Calculated properties

| Compound | Space group | System | Method | Result | experiment |
|---|---|---|---|---|---|
| Hf4TiAl3 | No. 69 | +1.5% biaxial strain in the (001) plane | GGA-PBEsol | theoretical energy band gap 0.00 eV | - |
| MoCoGe | No. 62 | at 6 GPa | vdW-DF-C09 | theoretical energy band gap 0.00 eV | - |
| Tl2SeCl4Br2 | No. 139 | +3% biaxial strain in the (001) plane, other dimensions held | PET-OMat-S (machine-learned potential) | strain energy per atom 4.312 meV per atom; direction-averaged in-plane stress σip (positive for tension) 0.693 GPa | - |
| RbCuC2 | No. 123 | - | DFT-LDA | elastic stiffness coefficient c33 363.4 GPa; elastic stiffness coefficient c44 1.30 GPa; Poisson's ratio (Hill) 0.306 | - |
| C4H10N4Se2 | P-1 | at 4 GPa | r²SCAN+D3(BJ) | mean atomic volume 8.7 Å³/atom | - |
| MnNi7 | No. 225 | - | HSEsol | mean atomic volume 10.8 Å³/atom | - |
| Hf2NbSe3Te3 | No. 156 | +2% biaxial strain in the (0001) plane | rev-vdW-DF2 | mean atomic volume 26.8 Å³/atom | - |
| Ga4GeO4 | No. 36 | on the lattice of Al4GeO4 | r²SCAN0 | theoretical direct gap Eg,dir 4.348 eV | - |
| Se3Te2 | No. 9 | +2.4% biaxial strain in the (001) plane | DD-r²SCANH | theoretical energy band gap 1.50 eV | Te0.4Se0.6 (alloy, P3121): band gap 1.25 eV (film, transmittance and reflectance) |
| LaTiNi2Ge2 | No. 164 | +2% biaxial strain in the (0001) plane | r2SCAN meta-GGA | mean atomic volume 17.8 Å³/atom | - |
| BaZnSb2 | No. 129 | +0.8% biaxial strain in the (001) plane | HSE06 hybrid DFT | electronic density of states near the Fermi level (within about 0.2 eV) 0.100 states/eV per atom; strain energy per atom 1.171 meV per atom; direction-averaged in-plane stress σip (positive for tension) 0.749 GPa | - |
| Rb2LaYO4 | No. 10 | - | r2SCAN meta-GGA | directionally averaged hole effective mass (harmonic mean) 1.147 m_0; median energy of optical transitions 9.391 eV | - |